Task: estimate the r2SCAN meta-GGA result for rhombohedral Hf32BC16N15 (R-3m, #166) (spin polarization neglected).
Answer: heat of formation -1.52 eV per atom

Q: What does r2SCAN meta-GGA give for hexagonal Re2N (P6_3/mmc, #194)?
A: The V/N is 11.4 Å³ per atom.

Task: estimate the r²SCAN+rVV10 result for Ba8IrO2 (C2/m) (remark: the magnetic order is undecided).
Answer: net spin moment 0.06 μB/atom

Task: estimate the HSE06 hybrid DFT result for Na3Mg2SbS6 (C2/m).
Answer: calculated direct band gap 2.13 eV

Task: estimate the r2SCAN meta-GGA result for the (111) β-CoAl surface.
Answer: γ_surf 2.61 J m-2

Task: estimate the r²SCAN+rVV10 result for CdSnSbP (Cc).
Answer: V/N 29.4 Å³ per atom

Q: What does r2SCAN meta-GGA give for ScHf5Si4 (P4/m)?
A: The shear modulus of elasticity is 101 GPa and the Young's modulus is 244 GPa.

Task: estimate the r2SCAN meta-GGA result for orthorhombic ErFe5Al7 (Imm2, #44).
Answer: heat of formation -0.36 eV per atom

Q: What does r²SCAN+rVV10 give for cubic Pr12Ni6Bi (Im-3, #204)?
A: The shear modulus of elasticity is 13 GPa and the Young's modulus is 37 GPa.

Q: What does the study of a defect (r²SCAN+rVV10, against HSE06's band edges) give for interstitial O in Cd5TeSe4 (P3m1)?
A: The E_f(defect) at EF = (EV + EC)/2 for the most favorable chemical potentials is 1.53 eV and the formation energy of the interstitial with the Fermi level at midgap, referenced to the pure element is -0.28 eV.

Q: What does HSE06 hybrid DFT give for tetragonal Ba3Hf2O7 (I4/mmm, #139)?
A: The calculated direct band gap is 5.30 eV and the calculated SOC-corrected band gap is 5.17 eV.

Task: estimate the r2SCAN meta-GGA result for an interstitial chlorine atom (Cl_i) in orthorhombic Sc5WRu6 (Cmmm, #65).
Answer: Cl binding energy (one added atom) -1.75 eV, excess volume of the cell with one added Cl atom over the pristine cell 23.7 Å^3 and net cell magnetic moment change ΔM for one added Cl atom 0.00 Bohr magnetons

Q: What does DD-RSH-CAM with spin-orbit coupling give for triclinic Cd7Al8SnSb8Te8 (P1, #1)?
A: The calculated bandgap is 1.28 eV.

Q: What does r²SCAN+rVV10 give for Mo3Se4 (R-3)?
A: The V/N is 21.4 Å³ per atom.
In experiments on it, the volume is 21.06 Å³/atom (diffraction).

Task: estimate the HSE06 hybrid DFT result for orthorhombic Bi2TeO6 (Cmce, #64).
Answer: calculated bandgap 2.91 eV

Q: What does r2SCAN meta-GGA give for the (210) orthorhombic MgGa2SnN4 surface (Pmn2_1, #31)?
A: The γ_surf is 1.72 J m-2.

Q: What does r²SCAN+U give for NaBeMnF5 (P-1)?
A: The largest atom-resolved magnetic moment is 4.20 Bohr magnetons, the magnetization is 0.00 T and the energy of the lowest non-ferromagnetic order relative to the ferromagnetic state is -8 meV per magnetic atom.

Task: estimate the r2SCAN meta-GGA result for monoclinic NiAuBi3 (P2_1/m, #11).
Answer: heat of formation 0.02 eV per atom

Q: What does r2SCAN meta-GGA give for the (001) monoclinic Ba4Pd surface (P2/m, #10)?
A: The γ_surf is 0.26 J m-2.

Q: What does r2SCAN meta-GGA give for hexagonal Ho6FeSb2 (P-62m, #189) (remark: 4f moments left out; the magnetic order is undecided)?
A: The net spin moment is 0.02 μB/atom.

Task: estimate the HSE06 hybrid DFT result for orthorhombic Bi3GaS6 (Cmc2_1, #36).
Answer: calculated bandgap 2.14 eV

Q: What does r2SCAN meta-GGA give for the (231) tetragonal Ni4Ir surface (I4/m, #87)?
A: The work function φ is 4.76 eV.

Task: estimate the r²SCAN+rVV10 result for monoclinic Sc2PtSn (P2_1/m, #11).
Answer: B0 106 GPa

Q: What does HSE06 hybrid DFT give for MgCdSn2P4 (I-4)?
A: The calculated direct band gap is 1.67 eV and the calculated SOC-corrected band gap is 1.65 eV.

Task: estimate the r²SCAN, against HSE06's band edges result for Mg on Sc's site in Sc2S3 (Fddd).
Answer: donor energy level below the bottom of the conduction band 1.80 eV, defect acceptor level above the valence band edge 0.20 eV, distance of the deepest charge transition level from the closer band edge 0.20 eV, defect-related photoluminescence (PL) peak energy 1.24 eV and classical energy barrier to non-radiative capture at the defect 0.71 eV

Task: estimate the RPA, on RPBE's structures result for the (010) orthorhombic Tm2Ni2In surface (Cmmm, #65).
Answer: ΔE_ads of CO at the RPA level -1.72 eV

Q: What does r2SCAN meta-GGA give for monoclinic MgHfAu4 (C2/m, #12)?
A: The V/N is 18.0 Å³ per atom.

Task: estimate the r2SCAN meta-GGA result for the (101) orthorhombic Sc6Rh2Al surface (Immm, #71).
Answer: work function φ 3.56 eV

Task: estimate the r²SCAN+rVV10 result for Ruddlesden-Popper Ba2PbO4.
Answer: V/N 17.6 Å³ per atom
In experiments on Ba2PbO4 (I4/mmm), the volume is 17.53 Å³/atom (diffraction).

Q: What does r2SCAN meta-GGA give for orthorhombic Y5Ni2Te2 (Cmcm, #63)?
A: The heat of formation is -0.89 eV per atom.

Task: estimate the r2SCAN meta-GGA result for tetragonal Ti6Ga2C (P4/mmm, #123).
Answer: heat of formation -0.54 eV per atom

Q: What does r²SCAN+rVV10 give for CrSiSe3 (R-3)?
A: The density is 4.77 g cm⁻³, the energy relative to the most stable decomposition products is -26 meV per atom and the atomisation energy per atom is 4.00 eV per atom.